Calculated properties

r2SCAN run on NaEuS2 in R-3m finished: magnetization M = 1.50 μB per atom
r2SCAN+rVV10 run on wurtzite BeO in P6₃mc finished: volume per atom = 6.9 A^3/atom [measured: volume = 6.90 Å³/atom (diffraction)]
r2SCAN run on SrZnNBr in R3̄m (remark: doubtful) finished: directionally averaged hole effective mass (harmonic mean) = 4.460 m_e
AM05 run on TiNbPtAl5 in Pmm2 finished: calculated band gap = 0.00 eV
HSE06 run on Mg₂CdHgTe₄ (magnesium cadmium mercury telluride) in I4̄ (remark: without LO-TO splitting) finished: highest Γ-point phonon frequency = 255 cm^-1
r2SCAN run on Ti₂MoAu intermetallic in P4/mmm finished: electronic density of states near the Fermi level (within about 0.2 eV) = 0.799 states/eV per atom, mean Fermi speed = 3.385 10⁵ m/s
PBEsol run on MgZn₂Te₃ (magnesium zinc telluride) in C222₁ (remark: without LO-TO splitting) finished: highest Γ-point phonon frequency = 265 cm^-1
r2SCAN run on Hf₃TiGa₄Sb₄ (hafnium titanium gallium antimonide) in I4mm finished: volume per atom = 20.7 A^3/atom
MN12-SX run on LiZrRuSb (lithium zirconium ruthenium antimonide) in F4̄3m finished: calculated E_g (direct) = 2.467 eV
LAK run on Si in C2/m finished: calculated E_g (direct) = 1.046 eV [measured: Si (Fd-3m): smallest direct gap = 3.3 eV (approximate direct optical transition threshold)]
r2SCAN run on GaIn₃As₄ (gallium indium arsenide) in P2/m, under 6 GPa finished: longest Ga bond length in the first coordination shell = 2.685 Å, volume change = -6.891 %
PBEsol run on Mg₂Hg₃Zn₃Te₈ (magnesium mercury zinc telluride) in P3m1 (remark: doubtful: the gap is so narrow that the bands may be crossed or inverted) finished: calculated band gap = 0.14 eV
RS-DDH run on AgAuAs₂O₄ in Pm finished: calculated band gap = 2.55 eV
r2SCAN+rVV10 run on MoSn2Se6 in C2/m finished: electronic density of states near the Fermi level (within about 0.2 eV) = 0.285 states/eV per atom, degree of spin polarisation around E_F = 63.99 %, highest spin moment of any atom = 1.602 Bohr magnetons
OFR2 run on MoIr₅ intermetallic in P2/m finished: electronic density of states near the Fermi level (within about 0.4 eV) = 0.701 states/eV per atom
r2SCAN run on SrCu₂O₃ (strontium copper oxide) in Cmmm, under 10 GPa finished: volume per atom = 12.0 A^3/atom